{"formula": "B2 ScAg", "sg": "Pm-3m", "xc": "rev-vdW-DF2", "bulk modulus B [GPa]": 86}
{"formula": "ScYN2", "sg": "P4/mmm", "xc": "PET-OMat-S (machine-learned potential)", "bulk modulus B [GPa]": 170}
{"formula": "SrPbF4", "sg": "R-3m", "xc": "GGA-PBE", "bulk modulus B [GPa]": 66}
{"formula": "TaW2CN2", "sg": "P-6m2", "xc": "GGA-PBEsol", "bulk modulus B [GPa]": 394}
{"formula": "cubic ZrO2", "xc": "AM05", "bulk modulus B [GPa]": 251, "experiment": "ZrO2 (cubic, Fm-3m): bulk modulus = 239 GPa (film, nanostructure, nanocrystalline, 5-10 nm grains, stabilizer-free, derived from indentation, nanoindentation)"}
{"formula": "Ag3Cu4Al3", "sg": "P3m1", "xc": "PET-MAD-S 1.6 (machine-learned potential)", "bulk modulus B [GPa]": 107}
{"formula": "ZrGeO4", "sg": "I-4m2", "xc": "GGA-PBE", "bulk modulus B [GPa]": 166, "experiment": "ZrGeO4 (I41/a): bulk modulus = 238 GPa (high-pressure angle-dispersive powder X-ray diffraction)"}
{"formula": "TiRu2IrO8", "sg": "Pmmm", "xc": "SevenNet-0 (machine-learned potential)", "bulk modulus B [GPa]": 233}